Calculated properties

LaPt5 in Cmmm | DFT (r2SCAN) | V/N: 18.7 Å³ per atom [measured: LaPt5 (P6/mmm): volume = 18.42 Å³/atom (diffraction)]
ZnN6 in P21/c | r2SCAN+D3(BJ) | shortest center-to-vertex distance in the Zn coordination polyhedron: 1.975 angstrom | longest Zn bond length in the first coordination shell: 2.034 angstrom
Sc4Te5S in P-1 | DFT (r2SCAN) | ω_max(Γ) of the simulation cell: 277.1 cm^-1 | alloy formation enthalpy from the C2/c parent compounds Sc2S3 and Sc2Te3: 34.6 meV/atom
ZrPd2Cu in I4/mmm, in the unit cell of ZrPd2Au | r2SCAN+SOC | DOS near EF (about ±0.2 eV): 0.410 states/eV per atom | Fermi velocity averaged over the Fermi surface: 5.071 10⁵ m/s
TaMoIr2 in I-4m2, in the unit cell of TaFeIr2 | WC | DOS near EF (about ±0.2 eV): 0.816 states/eV per atom | Fermi velocity averaged over the Fermi surface: 4.219 10⁵ m/s
SrCo2Si2 in I4/mmm, in the unit cell of SrCo2Ge2 | DFT (r2SCAN) | mean nearest-neighbour (NN) spacing: 2.467 angstrom | average of the 4 shortest interatomic distances from the Si site: 2.265 angstrom
CuAl3P2Se2 in P-4m2, +2% equibiaxial strain in (001) | DFT (r2SCAN) (remark: without LO-TO splitting) | top zone-centre optical mode: 438 cm^-1
Ti2RuMoC4 in P2/m | PET-MAD-S 1.6 (machine-learned potential) | lowest optical phonon frequency at Γ (imaginary shown as negative): -136.8 cm^-1
YGe2 in Fddd | hybrid DFT (HSE06) | V/N: 21.7 Å³ per atom
KSePS in Cc | hybrid DFT (HSE06) | V/N: 30.4 Å³ per atom
NbSi2 in Cmcm | PET-OMat-S (machine-learned potential) | lowest optical phonon frequency at Γ (imaginary shown as negative): 95.78 cm^-1
Mg4ZnSe2Te3 in R3m | AM05+U | computed smallest direct gap: 1.080 eV